{"formula": "K5AuBi2", "sg": "R-3m", "xc": "DFT (PBEsol)", "lowest zone-center optical phonon frequency (negative if imaginary) [cm^-1]": 25.89}
{"formula": "Mg4Pb2Se5S", "sg": "C2/m", "xc": "DFT (PBEsol)", "longitudinal wave speed c_L in a polycrystal [km s⁻¹]": 4.318, "transverse acoustic velocity v_T in polycrystalline form [km s⁻¹]": 2.445, "Debye temperature Θ_D from the average sound velocity [K]": 286.9}
{"formula": "ZrAu6Al", "sg": "P4/mmm", "xc": "DFT (r2SCAN)", "atomic volume [Å3/atom]": 17.8}
{"formula": "PbZn2HgSe2Te2", "sg": "Cm", "xc": "DFT (PBEsol)", "m_e* [m₀]": 0.39}
{"formula": "ordered InBr2.5Cl0.5", "sg": "P1", "xc": "r2SCAN+D4", "ε_s": 6.7}
{"formula": "BaCaIn2Al2Te8", "sg": "P422", "case": "-2% biaxial strain in the (001) plane", "xc": "DFT (r2SCAN)", "atomic volume [Å3/atom]": 34.8}
{"formula": "BaBO3", "sg": "P1", "xc": "AM05", "m_e* [m₀]": 0.99}
{"formula": "V2MoO8", "sg": "Cmm2", "case": "+1% biaxial strain in the (001) plane", "xc": "GLLB-SC", "computed electronic band gap [eV]": 2.28}
{"formula": "AlBN2", "sg": "Pm", "xc": "r2SCAN+rVV10", "remark": "without LO-TO splitting", "highest optical phonon frequency at Γ [cm^-1]": 1420}
{"formula": "Pb5S3Se2", "sg": "R-3m", "case": "-4.5% uniaxial strain along [0001]", "xc": "DFT (r2SCAN)", "atomic volume [Å3/atom]": 27.4}
{"formula": "Sr2CrSbO6", "sg": "C2/m", "xc": "DFT (PBEsol)", "max. atomic spin moment m_s [Bohr magnetons]": 2.461, "observed": "Sr2CrSbO6 (P-1): ordered moment 2.368 μB (for Cr, 2 K, neutron powder diffraction)"}
{"formula": "ordered Sr0.5Ca0.5Ga", "sg": "Amm2", "xc": "optB88-vdW", "remark": "doubtful: it includes the strain energy of another functional's geometry", "heat of formation [eV per atom]": -0.49}